Calculated properties

[LDA] HfZr2O6 [Immm], at 7.5 GPa: d_max from Hf to its first coordination shell = 2.147 angstrom, relative change in volume ΔV/V0 = -2.538 %
[PBEsol] rhombohedral Zn5S2Te3 [R3m]: average volume per atom = 24.3 Å³/atom
[optB86b-vdW] hexagonal TiMoCo6 [P-6m2]: DOS near EF (about ±0.2 eV) = 0.959 states/eV per atom
[PBE+D3(BJ)] tetragonal KLaSn2O6 [P4/mmm], +3% uniaxial strain along [001], other dimensions held: CBM effective mass = 0.18 m₀
[GFN1-xTB (tight binding)] monoclinic ZrGeSi4N8 [Pm], +2% uniaxial strain along [001]: strain-induced change in total energy = 1.834 meV per atom, uniaxial stress (tension positive) = 2.467 GPa
[PBE] tetragonal Pb2TiTaO6 [P4/mmm], -0.8% uniaxial strain along [110]: DOS near EF (about ±0.2 eV) = 0.311 states/eV per atom, electron spin polarization in an energy window around EF = 23.94 %, strain-induced change in total energy = 0.395 meV per atom, uniaxial stress (tension positive) = -1.156 GPa
[HSE06@PBE] monoclinic CsRb3Se6 [Cm], -3% biaxial strain in the (001) plane: calculated minimum vertical band gap = 1.422 eV
[PET-OMat-S (machine-learned potential)] tetragonal Ba3Fe2O6 [I4/mmm]: C44 = 42.67 GPa, νH = 0.289, longitudinal wave speed cL in a polycrystal = 5.137 km s⁻¹, S-wave velocity of the polycrystalline material = 2.799 km s⁻¹, Debye temperature (elastic) = 366.7 K
[GW (G₀W₀@PBE)] tetragonal HfZrO4 [P-4m2], -2% biaxial strain in the (001) plane: calculated bandgap = 6.03 eV
[PET-OMat-S (machine-learned potential)] ZrNb3Si4 [Pmmm]: E_form = -0.37 eV atom⁻¹
[PBEsol] hexagonal Si3P4 [P6_3/m]: average volume per atom = 21.2 Å³/atom
[PBE+D3(BJ)] tetragonal CaBiS2F [P4/nmm] (remark: without LO-TO splitting): highest-frequency Γ mode without LO–TO splitting = 386 cm^-1
[PBEsol] cubic NaCsGeF6 [F-43m]: C11 = 38.92 GPa, C12 = 24.73 GPa
[LDA] beta-CuCl, +3% biaxial strain in the (0001) plane, other dimensions held (remark: without LO-TO splitting): highest-frequency Γ mode without LO–TO splitting = 260 cm^-1 [experiment: unstrained CuCl (F-43m): highest zone-centre phonon = 173 cm⁻¹ (single crystal, 80 K, Raman)]
[PET-OMat-S (machine-learned potential)] hexagonal CaPd5 [P6/mmm]: average volume per atom = 18.4 Å³/atom [experiment: volume = 16.15 Å³/atom (diffraction)]
[r2SCAN] orthorhombic BaCaZr2O6 [Amm2]: E_form = -3.52 eV atom⁻¹